full-Heusler Co2HfSn: calculated and measured properties

Net moment
- calculated, MS2: 0.5 μB/atom
- calculated, DFT (LDA): 0.291 μB/atom
- calculated, MS-B86bl: 0.5 μB/atom
- calculated, PBEsol+SOC: 0.503 μB/atom
- calculated, HISS: 0.581 μB/atom
- calculated, vdW-DF-cx: 0.485 μB/atom
- calculated, DFT-HSE06: 0.518 μB/atom
- calculated, DFT-r2SCAN: 0.5 μB/atom
- calculated, WC: 0.476 μB/atom
- calculated, DFT-PBE: 0.5 μB/atom
- calculated, rSCAN: 0.5 μB/atom
- calculated, DFT-PBEsol: 0.489 μB/atom
- lab: 0.5025 μB (saturation moment per atom, polycrystal, SQUID magnetometry)
- lab: 0.388 μB (saturation moment per atom, L2_1)

Density
- calculated, DFT-PBEsol: 11.74 g/cm³
- calculated, DFT-PBE: 11.24 g/cm³
- calculated, DFT-r2SCAN: 11.45 g/cm³
- lab: 11.56 g/cm³ (AlCu2Mn type, X-ray density)

Volume
- calculated, DFT-r2SCAN: 15.05 Å³/atom
- calculated, PET-OMat-S (machine-learned potential): 15.24 Å³/atom
- calculated, DFT-PBE: 15.33 Å³/atom
- calculated, MACE-MPA-0 (machine-learned potential): 14.93 Å³/atom
- calculated, vdW-DF-cx: 14.97 Å³/atom
- calculated, DFT-PBEsol: 14.65 Å³/atom
- calculated, DFT-HSE06: 15.29 Å³/atom
- calculated, HISS: 15.37 Å³/atom
- lab: 15.03 Å³/atom (diffraction)

Lattice constant a
- calculated, DFT-PBEsol: 6.169 Å
- calculated, DFT-r2SCAN: 6.221 Å
- lab: 6.227 Å (Heusler)
- lab: 6.221 Å (polycrystal, powder XRD)
- lab: 6.216 Å (polycrystal, powder XRD)